Computed values

compound & space group & system & theory & calculated band gap [eV] & observed \\
\hline
LuOCl & R-3m & - & optB86b-vdW & 4.5 & - \\
InGaSe₃ & P3̄m1, #164 & - & HSE06 & 0.8 & - \\
NaBi3O4Br2 & Amm2 & - & DD-r2SCANH with spin-orbit coupling & 3.4 & - \\
BaAg₄S₃ & R3̄m, #166 & - & HSE06 & 0.7 & - \\
Zn2P2S6 & C2/m & - & r2SCAN+D4 & 2.5 & optical gap = 3.3 eV (taking the gap as direct, at room temperature, from a Tauc plot of absorption, on a single crystal) \\
CuAlS₂ & Pmc2₁, #26 & - & r2SCAN & 2.1 & CuAlS2 (I-42d): band gap = 3.46 eV \\
TaS₂I₂ & P1̄, #2 & - & HSE06+D3 & 2.1 & - \\
TlAlMo₂O₈ & P3̄m1, #164 & - & r2SCAN & 4.3 & - \\
PbV₂O₇ & R3̄, #148 & - & r2SCAN+rVV10 & 2.8 & - \\
Rb₃GaTe₃ & C2/m, #12 & - & r2SCAN & 2.0 & - \\
Mg2B2O5 & P-1 & - & r2SCAN & 6.0 & - \\
CsSrH3 & Pm-3m & - & DD-r2SCANH with spin-orbit coupling & 5.3 & - \\
NaLaRuSi & P4/nmm, #129 & - & r2SCAN+rVV10 & 0.0 & - \\
Ca₂OsH₆ & Fm3̄m, #225 & - & HSE06 & 4.0 & - \\
Na4MoO5 & P-1 & - & HSE06 & 4.2 & - \\
Zn₂GaSe₃I & P1, #1 & - & r2SCAN+rVV10 & 1.9 & - \\
TaNiAs & Pnma, #62 & - & r2SCAN & 0.0 & - \\
B₂SeS₂ & I4₁md, #109 & - & HSE06 & 3.0 & - \\
beta-LiAsSe₂ & - & - & HSE06 & 1.1 & optical gap = 1.06 eV (at an unstated temperature) \\
MgMo₂S₇ & P4̄2₁m, #113 & - & r2SCAN+rVV10 & 1.5 & - \\
ZnSO₄ & Cmcm, #63 & - & DD-r2SCANH with spin-orbit coupling & 8.1 & - \\
K₂WO₄ & C2/m, #12 & - & DD-r2SCANH with spin-orbit coupling & 8.5 & - \\
Lu3Zr4Pd8 & I4mm & - & r2SCAN & 0.0 & - \\
CaTiBr₆ & C2, #5 & - & rev-vdW-DF2 & 1.4 & - \\
LaAuPb & P6̄2m, #189 & no spin & r2SCAN & 0.0 & - \\
K2CaSb4O12 & R-3 & - & r2SCAN & 3.6 & - \\
ThZnAsN & R3̄m, #166 & - & DD-r2SCANH with spin-orbit coupling & 1.4 & - \\
PbMgGe₂Cl₁₄ & P3̄1c, #163 & - & HSE06 & 3.0 & - \\
PdGaCl5 & Pnna & - & HSE06 & 2.8 & - \\
TaWMo & Fmm2 & - & r2SCAN+rVV10 & 0.0 & - \\
CuBS2 & I-42d & - & HSE06 & 2.8 & optical gap = 3.61 eV (at an unstated temperature, by diffuse reflectance, on a powder) \\
Cd₄SiTe₆ & Cc, #9 & - & r2SCAN+rVV10 & 0.7 & - \\